Simulation summary

Calculations on FeB-type HfSi (space group Pnma) with r2SCAN yield a bulk modulus K of 159 GPa.

With r2SCAN, we obtain for cubic LiCu2Ge (space group Fm-3m) a bulk modulus K of 103 GPa.

With r2SCAN, we obtain for triclinic ordered CuIn0.5Al0.5Se0.5S1.5 (space group P1) a bulk modulus K of 76 GPa.

When La2O3 (P-3m1) is measured, the bulk modulus is 113 GPa (powder, high-pressure equation of state). With r2SCAN+rVV10, we obtain for A-La2O3 a bulk modulus K of 125 GPa.

With r2SCAN, we obtain for Hf2Ge3Si (space group Pmma) a bulk modulus K of 124 GPa.

With r2SCAN+U, we obtain for monoclinic Li3CuFe2O6 (space group C2/m) a bulk modulus K of 131 GPa.

Calculations on ScCrTeO6 (space group P321) with r2SCAN yield a bulk modulus K of 183 GPa.

Calculations on rhombohedral CdAl4As4Se (space group R3m) with r2SCAN yield a bulk modulus K of 70 GPa.